{"compound": "Ru2CuAl6 intermetallic", "space_group": "C2/m", "system": "[100] axis strained uniaxially by +1.2%", "method": "vdW-DF-cx", "volume [Å3/atom]": 14.1}
{"compound": "Hf6AlGaN (hafnium aluminum gallium nitride)", "space_group": "P3m1", "method": "DFT-PBEsol", "compression modulus [GPa]": 131}
{"compound": "C30H15IN9", "space_group": "P1", "method": "vdW-DF2", "net magnetization [Bohr magnetons per atom]": 0.02}
{"compound": "TiNb2NiCu6", "space_group": "P4mm", "method": "PET-OMat-S (machine-learned potential)", "E_f [eV per atom]": 0.01}
{"compound": "Ba3Ni intermetallic", "space_group": "Cmmm", "method": "MACE-MPA-0 (machine-learned potential)", "Voigt–Reuss–Hill shear modulus [GPa]": 4.76, "aggregate Young's modulus Y (VRH) [GPa]": 12.67, "νH": 0.332, "vL (polycrystal) [km/s]": 2.200, "aggregate shear-wave velocity VS [km/s]": 1.104, "elastic Debye temperature θD [K]": 100.0}
{"compound": "CuAlSe2 (copper aluminum diselenide)", "space_group": "R3m", "method": "DFT-HSE06", "calculated Eg [eV]": 0.22, "experiment": "CuAlSe2 (chalcopyrite, I-42d): band gap = 2.67 eV"}
{"compound": "Ba2SnTiO6 (barium tin titanium oxide)", "space_group": "P4/mmm", "system": "relaxed from a Pmm2 structure", "method": "DFT (LDA)", "energy relative to the P4/mmm phase [meV per atom]": 0.00}
{"compound": "LiMnAs", "space_group": "P4/nmm", "method": "DFT-PBEsol", "remark": "not the ground state", "net magnetization [Bohr magnetons per atom]": 0.54}
{"compound": "Ga2Sb4N3P3", "space_group": "P3m1", "system": "on the lattice of Ga2Al4N3P3", "method": "DFT-HSE06", "calculated Eg [eV]": 0.00}
{"compound": "indium vanadate-III", "method": "DFT-HSE06", "unit cell dimension a [Å]": 5.720, "lattice constant b [Å]": 8.582, "c lattice constant [Å]": 6.661, "crystallographic density Dx [g/cm³]": 4.668, "average nearest-neighbor distance [Å]": 1.766, "experiment": "a = 5.733, b = 8.501, c = 6.559 Å (powder XRD, on the paper's own axes); InVO4 (phase not stated): density = 4.61 g/cm³ (crystalline phase)"}
{"compound": "FeCdGe2As4", "space_group": "I-4", "method": "MACE-MPA-0 (machine-learned potential)", "elastic tensor component C44 [GPa]": 22.53, "νH": 0.359, "vL (polycrystal) [km/s]": 3.723, "aggregate shear-wave velocity VS [km/s]": 1.746, "elastic Debye temperature θD [K]": 203.1}
{"compound": "MgLa2Co2", "space_group": "Cmmm", "system": "-1.2% uniaxial strain along [001]", "method": "DFT-PBEsol", "N(E) within ~0.2 eV of EF [states/eV per atom]": 1.220, "spin polarisation in the vicinity of the Fermi level [%]": -32.01, "largest atomic spin magnetic moment [μB]": 0.811, "energy relative to the unstrained structure [meV per atom]": 0.666, "applied uniaxial stress (σ > 0 for tension) [GPa]": -0.475}
{"compound": "BSe (boron monoselenide)", "space_group": "R3m", "method": "MN15", "calculated Eg [eV]": 4.23}
{"compound": "YTe (yttrium monotelluride)", "space_group": "P-6m2", "method": "PBEsol+SOC", "N(E) within ~0.2 eV of EF [states/eV per atom]": 1.355, "average Fermi velocity [10⁵ m/s]": 2.675}
{"compound": "Mo2HfSe6 (molybdenum hafnium selenide)", "space_group": "C2/m", "method": "r2SCAN+rVV10", "volume [Å3/atom]": 22.5}
{"compound": "Ta4Au", "space_group": "Fmmm", "method": "optB88-vdW", "N(E) within ~0.2 eV of EF [states/eV per atom]": 0.964}